Computed values

Compound, Symmetry, System, Method, Atomic volume [A^3/atom], lab value
antiperovskite Fe2Ni2N, P4/mmm, -1.2% biaxial strain parallel to (001), MACE-MPA-0 (machine-learned potential), 10.3, -
intermetallic Fe2Co2PtNi, Amm2, +2% biaxial strain parallel to (001), MACE-MPA-0 (machine-learned potential), 12.3, -
gallium aluminum nitride Ga3AlN4, Pmc21, -3% [100] uniaxial strain, PET-OMAD-S (machine-learned potential), 11.0, -
hafnium vanadium sulfide HfVS4, P-6m2, alternating spin-up and spin-down (10-10) planes, PBE+D3(BJ), 18.8, -
sodium metabismuthate, R-3c, -, r²SCAN, 13.2, NaBiO3 (R-3): volume = 14.30 Å³/atom (diffraction)
indium gallium aluminum phosphide InGaAl2P4, Pm, "Pm configuration, 46% heteroatomic pairs", PBEsol, 21.5, -
Na2Li2TeSe3, P3m1, -, PBE+D3(BJ), 22.8, -
manganous bromide, C2/m, at a pressure of 0.5 GPa, rev-vdW-DF2, 25.6, -
cobalt nickel silicide CoNiSi4, P4/mmm, -2.4% [100] uniaxial strain, PBEsol, 12.5, -
nickel aluminum arsenide Ni4AlAs3, P-3m1, "P-3m1 configuration, 25% heteroatomic pairs", SevenNet-0 (machine-learned potential), 14.3, -
BiSbTe3, P3m1, at a pressure of 0.5 GPa, r²SCAN+D3(BJ), 33.2, -
lithium molybdenum sulfide LiMo3S6, P-3m1, at a pressure of 1.5 GPa, GFN1-xTB (tight binding), 15.8, -